Simulation summary

Formula, Symmetry, Functional, Result, expt.
AgCuZnGeTe4, No. 82, HSE06 + SOC, "minimum electron effective mass m*e,min over all directions 0.21 mₑ; largest principal electron effective mass 0.24 mₑ; electron effective mass for density of states calculations 0.36 mₑ; effective DOS Nc (T = 300 K) 5.4e+18 cm^-3; hole effective mass mp* 0.44 mₑ; hole effective mass along the lightest direction 0.42 mₑ", -
CaCoSn2, Cmcm, r2SCAN, bulk resistivity times mean free path along the axis where the product is largest 69.1 ×10⁻¹⁶ Ω m², -
Sr2Fe2Ge2C, No. 12, r2SCAN, magnetic moment 0.0 μB per atom, -
LaPd4Au2, I4/mmm, r2SCAN, interband ε2 at 0.5 eV 53; interband ε2 at 0.75 eV 42; interband ε2 at 1 eV 37; interband ε2 at 1.25 eV 32; interband ε2 at 1.5 eV 25; interband ε2 at 2 eV 18, -
La2CBr2, No. 166, r²SCAN + SOC, magnitude of the valence-band spin splitting 0.00 meV; linear spin-splitting coefficient for holes 0.00 eV Å; conduction-band spin splitting 0.00 meV; linear spin-splitting coefficient of the conduction band 0.00 eV Å, -
Sr2Co(PO4)2, No. 14, r²SCAN+U, atomic volume 14 Å³ per atom, volume = 13.48 Å³/atom (diffraction)
Sr2ScAlTe5, No. 36, r²SCAN+rVV10, size of the Al NMR quadrupolar coupling CQ 4.39 MHz; highest-frequency Al NQR line 1.23 MHz, -
V2MoRh3, P4/mmm, r2SCAN, spectral reflectance R(λ) at 450 nm 66 %; spectral reflectance R(λ) at 550 nm 67 %; spectral reflectance R(λ) at 633 nm 66 %; spectral reflectance R(λ) at 650 nm 65 %, -